Simulation summary

| Crystal | Symmetry | System | Method | Remark | Atomic volume [Å³/atom] | expt. |
|---|---|---|---|---|---|---|
| ordered ZnS₀.₄Se₀.₂Te₀.₄ | I4̄m2 | - | Stillinger-Weber (force field) | - | 24.0 | - |
| La₂SnSe₄ | C2/m | - | DFT (r2SCAN) | - | 32.8 | - |
| K₂ThIBr₅ | Cm | - | PET-OMat-S+D3(BJ) (machine-learned potential) | - | 40.9 | - |
| Li3TaS3Te | R3m | - | SevenNet-0 (machine-learned potential) | - | 30.3 | - |
| VNi | P4/mmm | - | DFT-PBEsol | - | 11.4 | - |
| Cs₆H₄IBr | C2/m | - | DFT (r2SCAN) | - | 39.3 | - |
| Y₂Ga | I4/mmm | - | DFT (r2SCAN) | - | 26.5 | - |
| ordered Cs₂CaTe₁.₅S₀.₅ | Cm | - | DFT (r2SCAN) | - | 47.4 | - |
| ordered In₀.₇₅Al₀.₂₅P | R3m | - | DFT-PBEsol | - | 24.1 | - |
| gamma-copper(I) iodide | - | - | PET-OMAD-S (machine-learned potential) | - | 26.4 | volume = 27.74 Å³/atom (diffraction) |
| TaNb3C2P2 | P3m1 | - | mBEEF | - | 13.3 | - |
| ordered Ge₀.₇₅Si₀.₂₅ | P3m1 | (0001)-plane biaxial strain: +1% | PET-OMat-S (machine-learned potential) | - | 23.3 | - |
| TiFe4S4 | I4/m | - | PET-OMat-S (machine-learned potential) | - | 14.9 | - |
| VMnAl₂ | Imm2 | - | DFT (LDA) | - | 12.3 | - |
| ordered CrS₁.₅Se₀.₅ | P3m1 | at 2 GPa | LDA+U | - | 15.4 | - |
| Ba₂Cr₂OSe₂F₂ | I4/mmm | - | hybrid DFT (HSE06) | not the ground state | 19.7 | - |
| MgPtCuPb | F4̄3m | - | DFT-PBEsol | - | 17.4 | - |
| RuCu₃ | Cmmm | - | TPSS | - | 12.2 | - |
| Rh₅Sn | Cmmm | - | PET-OMAD-S (machine-learned potential) | - | 14.4 | - |
| Ti₅S₄ | I4/m | - | DFT (r2SCAN) | - | 16.5 | - |
| BaCa₄Cd | P4/mmm | - | r2SCAN+D3(BJ)+SOC | - | 40.1 | - |
| TiWCu | P4/nmm | - | DFT-PBEsol | - | 14.3 | - |
| VPdGeSi | Pmn2₁ | - | r2SCAN+D3(BJ)-ATM | - | 14.5 | - |
| lanthanum monoxide | I4̄3m | - | SevenNet-0 (machine-learned potential) | - | 26.6 | - |
| NiAl₂ | P2₁/m | - | r2SCAN+rVV10 | - | 13.2 | - |
| Ti₃NbCN₃ | P4/mmm | - | DFT (r2SCAN) | - | 10.0 | - |
| wurtzite ZnSe | P63mc | +0.5% uniaxial strain along [11-20] | DFT-PBEsol | - | 22.5 | unstrained ZnSe (P63mc): volume = 22.39 Å³/atom (diffraction) |
| MgCu2SiS4 | I-42m | - | DFT-PBEsol | - | 18.3 | MgCu2SiS4 (Pmn21): volume = 18.83 Å³/atom (293 K, diffraction) |
| wurtzite gallium nitride | - | - | Tersoff (force field) | - | 11.4 | volume = 11.52 Å³/atom (diffraction) |
| MnFeAl | Fmm2 | - | rev-vdW-DF2 | - | 11.3 | - |
| RbK₂ScCl₆ | R3̄ | +1.5% axial strain in the [112̄0] direction | DFT (r2SCAN) | - | 32.2 | - |
| ordered SrMgSi₀.₅Ge₀.₅ | Pmc2₁ | - | PET-OMAD-S (machine-learned potential) | - | 24.9 | - |